Ag₂BeGeSe₄ (No. 121) was studied in PET-OMat-S (machine-learned potential), where its V/N equals 24 Å^3/atom.

intermetallic Au₃Cu (No. 123) was studied in HSE06, where its V/N equals 16 Å^3/atom. In the lab, Au3Cu (Pm-3m) shows a volume of 15.58 Å³/atom (diffraction).